Calculated properties

1. triclinic BeLiO₃Sb (space group P-1): r2SCAN average volume per atom 13.4 Å3/atom
2. rhombohedral Be₄N₄W (space group R3m): PBE average volume per atom 7.8 Å3/atom
3. monoclinic beryllium aluminum oxide (space group P2₁/m): r2SCAN average volume per atom 10.3 Å3/atom [lab value: BeAl2O4 (Pnma): volume = 8.14 Å³/atom (diffraction)]
4. Hf3W2Si3 (space group P63/mcm): PBE average volume per atom 16.7 Å3/atom
5. trigonal AgCl₃Na₂ (space group P-3m1): r2SCAN+rVV10 average volume per atom 21.3 Å3/atom
6. rhombohedral AgO₂Tb (space group R-3m): r2SCAN average volume per atom 16.7 Å3/atom
7. CsBiS2 (space group R-3m): r2SCAN+rVV10 average volume per atom 30.1 Å3/atom
8. V3As4O15 (space group Cm): r2SCAN+U average volume per atom 13.2 Å3/atom
9. trigonal Au₂Ba₃Sb₄Zn₂ (space group P-3m1): r2SCAN+rVV10 average volume per atom 29.9 Å3/atom
10. MnZnSn2As4 (space group I-4): r2SCAN average volume per atom 25.9 Å3/atom
11. orthorhombic InLaNi₂ (space group Pmma): r2SCAN average volume per atom 19.3 Å3/atom
12. KEuCo2O6 (space group P4/mmm): r2SCAN average volume per atom 10.7 Å3/atom